DFT results

## titanium niobium nitride (TiNb$_7$N$_8$) in No. 65
PET-OMAD-S (machine-learned potential) results
volume: 10.4 Å³/atom

## MnP-type NiSi in Pnma
r2SCAN meta-GGA results
volume: 11.9 Å³/atom
experimental value: volume = 12.09 Å³/atom (diffraction)

## NbMo3S8 in Pmm2, +2.4% biaxial strain in the (010) plane
DFT-LDA results
volume: 17.8 Å³/atom

## sodium platinum oxide (Na$_2$PtO$_2$) in No. 71, -2.4% equibiaxial strain in (001)
DFT (PBE) results
volume: 13.7 Å³/atom
experimental value: unstrained Na2PtO2 (Immm): volume = 13.71 Å³/atom (diffraction)

## MoNbTi2O8 in C2/m
SevenNet-l3i5 (machine-learned potential) results
volume: 11.6 Å³/atom

## ruthenium cobalt nickel silicide (RuCo$_3$NiSi$_{10}$) in No. 8
MACE-MPA-0 (machine-learned potential) results
volume: 13.5 Å³/atom

## cobalt palladium fluoride (CoPdF$_4$) in No. 65, +0.5% equibiaxial strain in (001)
CHGNet 0.3.0 (machine-learned potential) results
volume: 13.3 Å³/atom

## titanium tungsten carbide (Ti$_4$WC$_5$) in No. 166
MACE-MPA-0 (machine-learned potential) results
volume: 10.2 Å³/atom

## PbSn4SeTe4 in I4/mmm, -1% biaxial strain in the (001) plane
DFT (PBEsol) results
volume: 30.0 Å³/atom

## MnCdSSe in No. 160, -2% equibiaxial strain in (0001)
SevenNet-0 (machine-learned potential) results
volume: 20.2 Å³/atom

## Ruddlesden–Popper Nb$_2$SrLi$_2$O$_7$ in No. 63, +0.75% equibiaxial strain in (001)
DFT (PBE) results
volume: 12.2 Å³/atom
experimental value: unstrained Nb2SrLi2O7 (Cmcm): volume = 11.74 Å³/atom (diffraction)

## CoNi$_4$Cu$_5$ intermetallic in No. 187, -1.5% equibiaxial strain in (0001)
DFT (PBEsol) results
remark: doubtful
volume: 10.5 Å³/atom